Cs3Hf2P5S18 (Cc): calculated and measured properties

### Volume
| source | value | notes |
|---|---|---|
| measured | 27.99 Å³/atom | 180 K, diffraction |
| r2SCAN+rVV10 | 27.9 Å³/atom | calculated |